{"formula": "Co₂Y₃B₂N₃", "sg": "I4/mmm, tetragonal", "xc": "r2SCAN meta-GGA", "volume [Å³/atom]": 11.9}
{"formula": "Ni₂YGe₃", "sg": "I4/mmm, tetragonal", "xc": "r2SCAN meta-GGA", "volume [Å³/atom]": 16.3}
{"formula": "berlinite (aluminum orthophosphate)", "sg": "P3₁21, trigonal", "xc": "r2SCAN+rVV10", "volume [Å³/atom]": 12.5, "expt.": "volume = 12.89 Å³/atom (diffraction)"}
{"formula": "wolframite-type magnesium tungsten oxide", "sg": "P2/c, monoclinic", "xc": "r2SCAN meta-GGA", "volume [Å³/atom]": 10.9, "expt.": "volume = 11.00 Å³/atom (diffraction)"}
{"formula": "CuO2", "sg": "P42/mnm", "xc": "r2SCAN meta-GGA", "volume [Å³/atom]": 9.3, "expt.": "CuO2 (Fmmm): volume = 18.93 Å³/atom (diffraction)"}
{"formula": "barium zincate (BaZnO₂)", "sg": "Cmcm, orthorhombic", "xc": "r2SCAN+rVV10", "volume [Å³/atom]": 15.3, "expt.": "BaZnO2 (P3121): volume = 16.84 Å³/atom (diffraction)"}
{"formula": "rock-salt barium sulphide", "sg": "Fm3̄m, cubic", "xc": "r2SCAN meta-GGA", "volume [Å³/atom]": 33.2, "expt.": "volume = 32.58 Å³/atom (diffraction)"}
{"formula": "Pt₂Pd₃La", "sg": "Cmmm, orthorhombic", "xc": "r2SCAN meta-GGA", "volume [Å³/atom]": 18.5}
{"formula": "HfGeTe₃", "sg": "Pnma, orthorhombic", "xc": "r2SCAN+rVV10", "volume [Å³/atom]": 31.6}
{"formula": "rhombohedral aluminium carbide", "xc": "HSE06 hybrid DFT", "volume [Å³/atom]": 11.4, "expt.": "volume = 11.42 Å³/atom (diffraction)"}
{"formula": "Ga₂Ir₂La", "sg": "P4/nmm, tetragonal", "xc": "DFT (PBEsol)", "volume [Å³/atom]": 18.6}
{"formula": "1T-vanadium diselenide", "xc": "r2SCAN meta-GGA", "volume [Å³/atom]": 21.6}
{"formula": "CdMgSe₂", "sg": "Pna2₁, orthorhombic", "xc": "r2SCAN+rVV10", "volume [Å³/atom]": 27.2}
{"formula": "TiP₂S₆", "sg": "Fdd2, orthorhombic", "xc": "r2SCAN+rVV10", "volume [Å³/atom]": 24.8, "expt.": "volume = 24.13 Å³/atom (diffraction)"}
{"formula": "Pd₂CaSb", "sg": "Pnma, orthorhombic", "xc": "r2SCAN meta-GGA", "volume [Å³/atom]": 21.1}
{"formula": "Ag₂TeBr₆", "sg": "R3̄, rhombohedral", "xc": "r2SCAN+D4", "volume [Å³/atom]": 29.6}
{"formula": "CaMnTeO6", "sg": "P312", "xc": "r2SCAN+U", "volume [Å³/atom]": 12.4}
{"formula": "Ni₃Ag₃TeO₈", "sg": "C2/m, monoclinic", "xc": "r2SCAN meta-GGA", "volume [Å³/atom]": 12.9}
{"formula": "monteponite (cadmium(II) oxide)", "xc": "HSE06 hybrid DFT", "volume [Å³/atom]": 13.0, "expt.": "volume = 12.95 Å³/atom (diffraction)"}
{"formula": "In₃SbSe₂", "sg": "I4/mmm, tetragonal", "xc": "r2SCAN+rVV10", "volume [Å³/atom]": 25.7}
{"formula": "RuNi", "sg": "P4/mmm, tetragonal", "xc": "r2SCAN meta-GGA", "volume [Å³/atom]": 12.1}
{"formula": "CuCoZr₂Ge₂", "sg": "P3m1, trigonal", "xc": "r2SCAN meta-GGA", "volume [Å³/atom]": 16.0}
{"formula": "Ga₇ScCu₈O₁₆", "sg": "C2/m, monoclinic", "xc": "r2SCAN meta-GGA", "volume [Å³/atom]": 11.1}
{"formula": "CaSr₂₃Ba₈O₃₂", "sg": "P4/mmm, tetragonal", "xc": "PBE0", "volume [Å³/atom]": 18.1}